Calculated properties

When ZrNb3S6 (space group P6_322) is calculated with DFT (r2SCAN), the atomic volume is 19.2 Å³/atom. We ran DFT (r2SCAN) on SrAg2GaS4 (space group I-42m) and found that its atomic volume is 21.8 Å³/atom. We ran DFT (r2SCAN) on Ti5Mo4Zn (space group P4/mmm) and found that its atomic volume is 15.7 Å³/atom. We ran r2SCAN+rVV10 on Cs2(O2)Cl (space group C2/m) and found that its atomic volume is 26.1 Å³/atom. We ran DFT (r2SCAN) on GdCmV2O8 (space group I-4m2) and found that its atomic volume is 14.0 Å³/atom. When Y3Ga5SnO14 (space group P321) is calculated with DFT (r2SCAN), the atomic volume is 12.3 Å³/atom. When Li2BaTiS4 (space group I-42m) is calculated with DFT (r2SCAN), the atomic volume is 23.1 Å³/atom. We ran r2SCAN+rVV10 on YAuTe2 (space group Cm) and found that its atomic volume is 29.9 Å³/atom. When Ba2Au2Sn (space group C2/c) is calculated with DFT (r2SCAN), the atomic volume is 30.3 Å³/atom. We ran DFT (r2SCAN) on CsScV2O7 (space group C2) and found that its atomic volume is 18.7 Å³/atom. When Pd2AuBi2 (space group P4/mbm) is calculated with DFT (r2SCAN), the atomic volume is 21.0 Å³/atom. When RbCuPaSe3 (space group Cmcm) is calculated with r2SCAN+rVV10, the atomic volume is 27.7 Å³/atom. We ran DFT (r2SCAN) on AuSc6Se5 (space group C2/m) and found that its atomic volume is 20.7 Å³/atom. We ran r2SCAN+rVV10 on BaNi4Bi12 (space group Im-3) and found that its atomic volume is 26.5 Å³/atom. We ran DFT (r2SCAN) on PbCd(SeO4)2 (space group R-3) and found that its atomic volume is 13.8 Å³/atom. When RaTiGe3O9 (space group P-6c2) is calculated with DFT (r2SCAN), the atomic volume is 15.0 Å³/atom. We ran DFT (r2SCAN) on Sc4Co2RhGa (space group R-3m) and found that its atomic volume is 16.8 Å³/atom. When Tl2Mn2TiSe4 (space group C2/m) is calculated with DFT (r2SCAN), the atomic volume is 24.4 Å³/atom. We ran DFT (r2SCAN) on LaCoZn (space group P-62m) and found that its atomic volume is 20.2 Å³/atom. When LiTlZrSe3 (space group P2_1/m) is calculated with r2SCAN+rVV10, the atomic volume is 25.3 Å³/atom. When LaNd3Al4O12 (space group R32) is calculated with DFT (r2SCAN), the atomic volume is 10.7 Å³/atom. We ran r2SCAN+rVV10 on Fr2PbCl4 (space group I4/mmm) and found that its atomic volume is 39.4 Å³/atom. We ran DFT (r2SCAN) on Y3HfIr4 (space group P4/mmm) and found that its atomic volume is 19.3 Å³/atom. When SrPtSn (space group P-62m) is calculated with DFT (r2SCAN), the atomic volume is 24.1 Å³/atom. As measured, SrPtSn (Pnma) has a volume of 23.97 Å³/atom (diffraction). When Li2Cr2SnO6 (space group Cmce) is calculated with r2SCAN+U, the atomic volume is 10.8 Å³/atom. We ran DFT (r2SCAN) on Ru3PtGa4 (space group Pmmm) and found that its atomic volume is 13.7 Å³/atom. We ran DFT (r2SCAN) on LaCu2InSn (space group P4/nmm) and found that its atomic volume is 21.4 Å³/atom. We ran r2SCAN+rVV10 on dithionitronium hexafluoroarsenate (space group C2/m) and found that its atomic volume is 15.1 Å³/atom. When PuCdSb2 (space group P4/nmm) is calculated with r2SCAN+rVV10, the atomic volume is 25.7 Å³/atom. We ran r2SCAN+U on EuCrF6 (space group Fm-3m) and found that its atomic volume is 17.7 Å³/atom. We ran DFT (r2SCAN) on zircon-type PaSiO4 and found that its atomic volume is 13.1 Å³/atom. We ran DFT (r2SCAN) on RhPd2Al2 (space group Cmmm) and found that its atomic volume is 14.4 Å³/atom.